Simulation summary

* α-V2O5 in Pmmn, +1.5% biaxial strain in the (100) plane: r2SCAN+D3(BJ) average volume per atom 13 Å3/atom [measured: unstrained V2O5 (Pmmn): volume 12.65 Å³/atom (diffraction)]
* trigonal Be3MgS3Se in P3m1, trigonal: r2SCAN+SOC average volume per atom 17 Å3/atom
* tetragonal Fe2Co in I4/mmm, tetragonal, under 16 GPa: AM05 average volume per atom 10 Å3/atom
* InGa6P5As2 in R3m: PET-MAD-S 1.6 (machine-learned potential) average volume per atom 22 Å3/atom